DFT results

When anatase TiO2 (space group I41/amd) (at 2 GPa) is calculated with Buckingham (force field), the mean atomic volume is 11.2 A^3/atom. When TiO2 (I41/amd) at ambient pressure is measured, the volume is 11.36 Å³/atom (diffraction).

When AlGaAsP (space group #25) (+2.4% biaxial strain in the (010) plane) is calculated with PET-OMAD-S (machine-learned potential), the mean atomic volume is 22.2 A^3/atom.